First-principles data

1. monoclinic Sr2Ca4Te5Se in C2/m, no. 12: AM05 (remark: doubtful) electron effective mass 0.36 m0
2. rhombohedral KSr2InBr6 in R3, no. 146: DFT (PBEsol) V/N 37 Å³ per atom
3. monoclinic Cs3Tl2InO6 in C2/m, no. 12: r2SCAN+D4 E_f -1.3 eV/atom
4. trigonal Pd2Sn3 in P-3m1, no. 164, lattice fixed to that of Pd2Ga3: HISS density of states N(E) averaged over approximately EF ± 0.2 eV 0.312 states/eV per atom
5. Ta5Si in R-3m: TM (remark: doubtful: the cells may differ in a second way, such as a distortion that only some of them made, so their differences needn't come from the stated change) density of states N(E) averaged over approximately EF ± 0.2 eV 0.782 states/eV per atom
6. rhombohedral Ag6As2O6SeS in R3, no. 146: DFT-LDA electron effective mass 0.19 m0
7. tetragonal CdPt5Sb in P4/mmm, no. 123: PET-OMat-S (machine-learned potential) E_f -0.3 eV/atom
8. monoclinic Fe2IrAu in C2/m, no. 12: r2SCAN meta-GGA density of states N(E) averaged over approximately EF ± 0.4 eV 0.662 states/eV per atom, DOS spin polarization near EF -51.96 %, frequency of the highest optical mode at Γ in the computed cell 239.3 cm⁻¹, largest single-site spin moment (m_max) 3.276 Bohr magnetons
9. tetragonal Pt2AuCu in P4/mmm, no. 123: OFR2 (remark: doubtful: it includes the strain energy of another functional's geometry) E_f 0.0 eV/atom
10. TaRh2 in Cmcm: optB88-vdW V/N 15 Å³ per atom
11. rhombohedral In2TeSe in R3m, no. 160: rev-vdW-DF2 second-order elastic constant C44 8.84 GPa, Poisson's ratio (Voigt–Reuss–Hill average) 0.271
12. rhombohedral Sn5Ge3Si2 in R3m, no. 160: SevenNet-0 (machine-learned potential) E_f 0.1 eV/atom
13. rhombohedral Ni5AuSn6 in R-3, no. 148, (0001) biaxial strain, ε∥ = -2.25%, ε⊥ = 0: PBEsol+DMFT maximum long-time d-shell magnetic moment in the paramagnetic phase 0.063 Bohr magnetons, maximum instantaneous local moment of a d shell 0.964 Bohr magnetons, mass enhancement m*/m 1.185
14. rhombohedral Sn2Ge3 in R3m, no. 160: rev-vdW-DF2 density of states N(E) averaged over approximately EF ± 0.4 eV 0.104 states/eV per atom
15. Sr4GeTeI2 in P2/m: r2SCAN meta-GGA frequency of the lowest Γ-point optical mode (negative values denote imaginary frequencies) 35.67 cm⁻¹
16. monoclinic BiAsS in C2/m, no. 12, external pressure of 1 GPa: rVV10 V/N 26 Å³ per atom
17. orthorhombic BaSr3Co2Pd2N2 in Fmmm, no. 69, under biaxial strain of +0.5% in the (010) plane: SCAN+rVV10 density of states N(E) averaged over approximately EF ± 0.2 eV 0.395 states/eV per atom
18. orthorhombic W3SnSe4Te4 in Pmm2, no. 25, lattice fixed to that of W3VSe4Te4: r2SCAN meta-GGA density of states N(E) averaged over approximately EF ± 0.4 eV 0.366 states/eV per atom
19. trigonal Zn4SSeTe2 in P3m1, no. 156: revTPSS (remark: doubtful: it includes the strain energy of another functional's geometry) E_f -0.5 eV/atom
20. monoclinic SbSO3F in P2_1/m, no. 11: r2SCANh+SOC V/N 17 Å³ per atom
21. Sn3Se2 in I4/mmm: rVV10 V/N 29 Å³ per atom
22. D022 VNi3: r2SCAN meta-GGA average band velocity magnitude at EF 2.907 10⁵ m/s, orientationally averaged unscreened plasma frequency 3.913 eV, in-plane Drude plasma frequency 3.898 eV, c-axis unscreened plasma energy 3.943 eV, direction-averaged resistivity scaling figure of merit (ρ0λ) 12.08 10⁻¹⁶ Ω m², bulk resistivity × MFP, basal plane 12.49 10⁻¹⁶ Ω m²
23. orthorhombic Cs4Br2IClF4 in Amm2, no. 38: r2SCAN meta-GGA (remark: doubtful) mh* (harmonic average over directions) 3.025 m0
24. hexagonal TiGe in P6_3/mmc, no. 194: HSE06 hybrid DFT V/N 18 Å³ per atom
25. trigonal LaSc5N6 in P-3m1, no. 164: r2SCAN meta-GGA crystallographic density Dx 4.993 g/cm³, average nearest-neighbor distance 2.297 Å, length of lattice vector a 3.260 Å, cell parameter along the c axis 16.18 Å, ⟨dNN⟩ (La site, 6-fold coordination) 2.519 Å
26. tetragonal Zn4GeSe5 in I4, no. 79: r2SCAN meta-GGA (remark: doubtful) mh* (harmonic average over directions) 0.569 m0
27. Cd2Zn2S3Se in Cmm2: DFT-LDA V/N 22 Å³ per atom
28. cubic MgRh2Al in Fm-3m, no. 225: DFT (PBEsol) density of states N(E) averaged over approximately EF ± 0.2 eV 0.282 states/eV per atom, average band velocity magnitude at EF 8.283 10⁵ m/s, isotropic shear modulus μ (Hill approximation) 97.13 GPa, VRH Young's modulus 245.4 GPa, second-order elastic constant C11 295.6 GPa, second-order elastic constant C12 111.1 GPa
29. fluorite-type PtGa2 in Fm-3m: SevenNet-0 (machine-learned potential) (remark: without LO-TO splitting) ω_max(Γ) 135 cm⁻¹
30. hexagonal FeGe in P6/mmm, -3% biaxial strain in the (10-10) plane: HISS (remark: doubtful) V/N 15 Å³ per atom [experiment: unstrained FeGe (P213): volume 12.89 Å³/atom (diffraction)]
31. Hf2Pd3Ag in P4mm, -0.5% uniaxial strain along [001]: r2SCAN meta-GGA strain averaged over the two transverse directions 0.156 %
32. Rb3SeO4F in P-43m: B3PW91 calculated smallest valence-to-conduction band gap at the same k-point 6.334 eV